DFT results

PET-MAD-S 1.6 (machine-learned potential) gives hexagonal Ga₅Si [P6̄2m] an E_form of 0.29 eV per atom.
MACE-MPA-0 (machine-learned potential) predicts that tetragonal LaBi₂O₄I [P4/mmm] has an E_form of -2.07 eV per atom.
HSE06 hybrid DFT gives tetragonal SnGe₂SiSe₈ [P4̄] a calculated band-gap energy of 2.68 eV.
DFT (PBEsol) gives orthorhombic Mn₃Fe₂RuNi₃Ga₃ [Imm2] a bulk modulus B of 210 GPa.
DFT (PBEsol) gives tetragonal PdIr₇Si₄ [I4̄2m] a single-crystal elastic constant C33 of 458.8 GPa, a single-crystal elastic constant C44 of 45.30 GPa, a Poisson's ratio from the Hill-averaged bulk and shear moduli of 0.371, a longitudinal wave velocity of the polycrystalline aggregate of 4.949 km s⁻¹, a polycrystalline transverse sound velocity of 2.242 km s⁻¹ and an elastic Debye temperature θD of 307.6 K.
WC predicts that L12 Mn₃Ge (uniaxially strained by +2.4% along [001]) has a density of states N(E) averaged over approximately EF ± 0.2 eV of 1.143 states/eV per atom, a mean Fermi velocity ⟨vF⟩ of 1.377 10⁵ m/s, a spin polarisation in the vicinity of the Fermi level of -52.40 % and a largest on-site spin moment of 2.349 μ_B. Measurements on unstrained Mn3Ge (Pm-3m) find an ordered moment of 0.87 μB (powder, for Mn, saturation magnetisation per Mn).
r2SCAN meta-GGA gives trigonal BeZn₃SSe₃ [P3m1] a calculated minimum vertical band gap of 2.391 eV.
DFT-LDA gives tetragonal Na₂CdSnSe₄ [I4̄] (remark: doubtful: it includes the strain energy of another functional's geometry) an E_form of -0.67 eV per atom.
HSE06 hybrid DFT predicts that SrMn2Sn2 [I4/mmm] has a magnetic moment of 0.00 μB per atom.
MACE-MPA-0 (machine-learned potential) gives 3C-SiC [F-43m] (-0.5% biaxial strain in the (111) plane) a min. optical phonon freq. at Γ (imag. as negative) of 748.8 1/cm.
DFT (PBEsol) predicts that Ba2PbGeO6 [P21] has a static k value of 12.2.
r2SCAN+D3(BJ) predicts that 1T-SnSe2 [P-3m1] (at 1 GPa) has a volume per atom of 25.4 Å3/atom. In the lab, SnSe2 (P-3m1) at ambient pressure shows a volume of 25.74 Å³/atom (diffraction).
r2SCAN meta-GGA predicts that tetragonal Mg₂SeTe [I4̄2d] has a lattice parameter a of 6.203 Å, a unit-cell parameter c of 12.35 Å, a density of 3.565 g/cm^3 and a mean nearest-neighbour distance of 2.637 Å.
r2SCAN+D3(BJ)+SOC gives trigonal NbMo₃S₂Se₆ [P3m1] a volume per atom of 20.2 Å3/atom.
DFT (PBEsol) gives tetragonal Mg₃Pd₂In [P4/mmm] a calculated band-gap energy of 0.00 eV.
optB86b-vdW predicts that tetragonal Cr₂Sn [I4/mmm] has a density of states N(E) averaged over approximately EF ± 0.2 eV of 0.861 states/eV per atom and a mean Fermi velocity ⟨vF⟩ of 3.199 10⁵ m/s.